Computed values

## orthorhombic Ca2VO4 in Pbam, no. 55, ferromagnetic configuration
r²SCAN results
total magnetic moment per atom: 0.14 μ_B/atom

## orthorhombic TaMoPt8 in Cmmm, no. 65
EAM (force field) results
volume: 15.4 Å^3/atom

## hexagonal Zr3TiSb2As2 in P-6m2, no. 187
LDA results
calculated band gap: 0.00 eV

## C4H10N2O4 in P212121, at 2 GPa
r2SCAN+D3(BJ) results
calculated lowest direct bandgap: 5.404 eV
measured: C4H10N2O4 (P212121) at ambient pressure: optical gap 5.1 eV (single crystal, UV-vis absorbance and diffuse reflectance edge)

## trigonal NiAu2CuIn2 in P3m1, no. 156
HSE06 results
calculated band gap: 0.00 eV

## tetragonal PbMgPF in P4/nmm, no. 129
LDA results
lowest ω_opt(Γ) (< 0 if imaginary): 44.97 1/cm

## tetragonal Sc2Rh4PbAl in P4/mmm, no. 123
MACE-MPA-0 (machine-learned potential) results
formation energy: -0.84 eV/atom

## beta-tetrathiafulvalene (C6H4S4), at 0.5 GPa
LDA results
directionally averaged hole effective mass (harmonic mean): 2.351 m0